Calculated properties

According to PET-OMat-S (machine-learned potential), TaNbV2GeSi (space group Pm) has an E_form of -0.52 eV atom⁻¹.
According to GGA-PBEsol, LiGeBiSe3 (space group P3m1) (P3m1 order with 50% unlike pairs) has an E_form of -0.55 eV atom⁻¹.
At the HSE level, AgHg2InSe4 (space group Ama2) (remark: doubtful: it includes the strain energy of another functional's geometry) shows an energy difference ΔE with respect to the I-42m ordered configuration of 9.027 meV/atom.
According to BEEF-vdW, antiperovskite La3InO (space group Pm-3m) has a calculated band gap of 0.00 eV. When it is measured, the band gap is 0 eV (perovskite, a metal, no gap).
According to DFT-LDA, Ba2Sc2Sn2O (space group I4/mmm) has a bulk modulus of 48 GPa.
According to DFT-LDA, Au7Ag2 (space group P-31m) has an average DOS within approximately ±0.2 eV of the Fermi level of 0.256 states/eV per atom.
According to r²SCAN, C6H11NO2 (space group Pna21) (at 8 GPa) (remark: doubtful) has a direction-averaged hole mass mh (harmonic mean) of 1.577 mₑ.
At the GGA-PBEsol level, TaPt2 (space group Fd-3m) shows an average volume per atom of 16.1 Å³/atom. Experimentally, TaPt2 (Cmcm) has a volume of 15.90 Å³/atom (diffraction).
At the GGA-PBEsol level, PuS (space group P63/mmc) (started as wurtzite) shows an E_form of -1.61 eV atom⁻¹. Experiment gives PuS (Fm-3m) a formation enthalpy of -105 kcal/mol (298 K).
At the GGA-PBEsol level, MgAgP (space group P4/nmm) shows an E_form of -0.31 eV atom⁻¹.
At the r²SCAN level, AuSnSb (space group P-43m) (remark: doubtful) shows an average DOS within approximately ±0.4 eV of the Fermi level of 0.329 states/eV per atom.
According to r²SCAN, LuCrO4 (space group I41/amd) (no spin) has an average volume per atom of 12.7 Å³/atom. In experiments on LuCrO4 (I41/amd), the volume is 12.76 Å³/atom (diffraction).
According to rVV10, C8H8O2Te2 (space group P-1) has an average volume per atom of 11.5 Å³/atom.
At the r²SCAN+D3(BJ)-ATM+SOC level, K3Rb3H4F2 (space group C2) shows an average volume per atom of 22.6 Å³/atom.
According to HSE12s, PdCo2PtGe2 (space group Amm2) (at 4.5 GPa) has a calculated band gap of 0.00 eV.
At the rVV10 level, VSn2S6 (space group R-3) shows an average DOS within approximately ±0.2 eV of the Fermi level of 0.466 states/eV per atom, a shear modulus (VRH average) of 20.50 GPa, an E_VRH of 52.69 GPa, a stiffness matrix element C11 of 117.5 GPa, a stiffness matrix element C12 of 34.86 GPa and a stiffness matrix element C13 of 23.63 GPa.
According to r²SCAN, chalcostibite CuSbS2 (at 1.5 GPa) has a direction-averaged hole mass mh (harmonic mean) of 3.859 mₑ.
At the PBEsol+U+D3(BJ) level, Ag2CuF4 (space group Cmce) shows a calculated band gap of 0.73 eV.
According to HSE, Sr2Ca3Ir2 (space group C2/m) has a calculated band gap of 0.00 eV.
At the r²SCAN level, LuScTa2O8 (space group P2) shows an E_form of -3.52 eV atom⁻¹.
At the r²SCAN level, IrS2 (space group P42/mnm) shows an E_form of -0.30 eV atom⁻¹. Experiment gives IrS2 (Pnma) a formation enthalpy of -33 kcal/mol (298 K).
At the HSE06+D3(BJ) level, Bi2SSe2 (space group R3m) shows a calculated band gap of 0.93 eV.
At the vdW-DF level, C15 LaAl2 shows a νH of 0.211, a vL (polycrystal) of 4.983 km s⁻¹, a polycrystalline transverse sound velocity of 3.015 km s⁻¹ and a Debye temperature ΘD from the average sound velocity of 345.6 K. Measurements on it find a Debye temperature of 352 K (calorimetric, low-temperature heat capacity).
At the PET-OMat-S (machine-learned potential) level, Rb2WBr6 (space group Fm-3m) shows an E_form of -1.21 eV atom⁻¹. In the lab, it shows a formation enthalpy of -1106 kJ/mol (single crystal, 298 K).